When the (110) surface of orthorhombic tridymite (SiO2) [C2221] (8.8 Å film) is calculated with LDA (remark: doubtful: it includes the strain energy of another functional's geometry), the specific surface energy is 1.6 J m-2. When SiO2 (phase not stated) is measured, the mean surface energy is 0.307 J/m² (silica).
When a (001)-oriented surface of Cd3SSe2 [Immm] (thickness t = 11.8 Å) is calculated with r2SCAN, the E_vac − E_CBM is 5.0 eV.
When a sheet of 3R-WS2 (N = 5 layers) is calculated with PBE+D3(BJ) (remark: doubtful), the E_vac − E_VBM is 4.8 eV. Measurements on WS2 (R3m) find an ionisation energy of 5.74 eV (film, 1 layer).
When a (11-20)-oriented surface of Zn2BeS3 [P3m1] (thickness t = 5.5 Å) is calculated with LDA, the E_vac − E_VBM is 6.4 eV.
We ran SevenNet-0 (machine-learned potential) on AlGaO3 [Cm] and found that its formation enthalpy is -2.5 eV atom⁻¹.
When the Se_i× defect in Mg4P2Se [P4/mmm] (28-atom host supercell) is calculated with PBE+D3(BJ), the density of states N(E) averaged over approximately EF ± 0.4 eV is 0.352 states/eV per atom.
We ran r2SCAN on the (10-11) surface of CaMg2Sb2 [P-3m1] (17.7 Å film) and found that its calculated minimum direct band gap is 1.300 eV.
When B2 ZnCu is calculated with PBE, the average volume per atom is 13 Å³ per atom. Measurements on it find a volume of 12.77 Å³/atom (diffraction).
When MnNb2TiP2 [Pmn21] is calculated with r2SCAN+rVV10, the density of states N(E) averaged over approximately EF ± 0.4 eV is 0.446 states/eV per atom, the spin polarization ratio near the Fermi energy is 3.44 % and the maximum site-projected spin moment is 2.587 Bohr magnetons.
We ran SevenNet-0 (machine-learned potential) on a (010)-oriented surface of AgAu [Pmmn] (thickness t = 12.1 Å) and found that its specific surface energy is 0.9 J m-2.
When the (110) surface of L10 NiFe [P4/mmm] (8.7 Å film) is calculated with r2SCAN (remark: doubtful: it includes the strain energy of another functional's geometry), the specific surface energy is 2.5 J m-2.
We ran LDA on a sheet of graphite (C) [P63/mmc] (2 layers) (remark: doubtful) and found that its E_vac − EF is 4.5 eV. Experimentally, C (graphene monolayer, P63/mmc) has a work function of 4.4 eV (monolayer, UPS).